Simulation summary

When ZrSi (Cmcm) is measured, the volume is 17.49 Å³/atom (diffraction). Calculations on β-ZrSi (Cmcm) with GGA-PBEsol yield an atomic volume of 17.2 Å3/atom.

With r²SCAN, we obtain for NpCoPt (No. 74) an atomic volume of 17.4 Å3/atom.

In experiments on Sb2TeSe2 (R3m), the volume is 28.79 Å³/atom (diffraction). With rev-vdW-DF2, we obtain for Sb2TeSe2 (R3m) an atomic volume of 29.0 Å3/atom.

Calculations on Ta2Cr (No. 139) with r2SCAN+rVV10 yield an atomic volume of 15.7 Å3/atom.

When CuAsS (Pnma) is measured, the volume is 19.37 Å³/atom (diffraction). Calculations on lautite (CuAsS) with r²SCAN yield an atomic volume of 19.2 Å3/atom.

Calculations on Nb4SiTe4 (No. 55) with r2SCAN+rVV10 yield an atomic volume of 26.3 Å3/atom.

With r²SCAN, we obtain for BiZn2VO6 (No. 2) an atomic volume of 13.0 Å3/atom.

With r²SCAN, we obtain for KGaTe2 (No. 43) an atomic volume of 36.7 Å3/atom.